DFT results

[AM05] TaHf₂C₃ in P3̄m1, neutral C vacancy defect (next to 3 Hf and 3 Ta), 24-site supercell, all Δμ = 0 relative to the elemental phases (remark: doubtful: it includes the strain energy of another functional's geometry): formation enthalpy = 1.23 eV
[DFT (r2SCAN)] HfZr in P-6m2, (11-20) surface, 4.8 Å film: density of states N(E) averaged over approximately EF ± 0.2 eV = 1.007 states/eV per atom
[DFT (LDA)] Ti₃CN₂(101̄0) in P3̄m1, 10.4 Å thick film (remark: doubtful: it includes the strain energy of another functional's geometry): surface energy σ = 3.64 J/m²
[PBE+D3(BJ)] SiS2 in P42/nmc, sheet, 1 layer: cleavage energy Ecl = 0.31 J/m²
[PBE+D3(BJ)] NbSeTe in P3̄m1, nanosheet, layer count 1: formation energy from the elements = -0.50 eV/atom
[DFT (PBEsol)] Sn₂ZnO₅(0 0 1) in Cmcm, 10.3 Å thick film: calculated E_gap = 0.81 eV
[DFT (PBE)] Al₂Mg in I4₁/amd, (001) biaxial strain, ε∥ = +1.5%: density of states N(E) averaged over approximately EF ± 0.4 eV = 0.392 states/eV per atom
[r2SCAN+rVV10+SOC] W3MoSe7Te in Cm, Sb substituting for W (site 1 of 3), 1 in 6 (remark: doubtful: it includes the strain energy of another functional's geometry): ΔE_sub = 4.04 eV
[HSE06@PBE] hexagonal cadmium(II) telluride(101̄0), 15.9 Å thick film: calculated Eg (direct) = 1.843 eV [experiment: CdTe (P63mc): band gap 1.47 eV (film, UV-Vis absorption)]
[DFT (r2SCAN)] TaTe₄ (tantalum tetratelluride) in P4/mcc: bulk modulus = 39 GPa
[DFT (PBEsol)] Cr2GaC MAX phase in P63/mmc, (10-10) surface, 4.9 Å film: density of states N(E) averaged over approximately EF ± 0.2 eV = 0.955 states/eV per atom, near-EF spin polarization = 20.93 %, max. atomic spin moment ms = 0.732 μB
[rVV10] MoSSe in Pnma, sheet, 2 layers: cleavage energy Ecl = 0.46 J/m²
[HSE06@PBE] LiNaSb₂Se₄(0 1 0) in Cm, 11.5 Å thick film: electron affinity χ = 4.14 eV
[DFT (r2SCAN)] SnTiSe₄ in P3m1, vanadium atom occupying a Ti lattice site, on 1 of 4 sublattice sites (remark: doubtful: it includes the strain energy of another functional's geometry): ΔE_sub = 1.70 eV
[r2SCAN+D3(BJ)] MoTe₂ (molybdenum(IV) telluride) in P2₁/m: density of states N(E) averaged over approximately EF ± 0.4 eV = 0.300 states/eV per atom
[DFT (PBEsol)] TiZrCSe in R3m, neutral Zr self-interstitial, 28-atom host supercell: maximum atomic displacement in the host lattice = 0.761 Å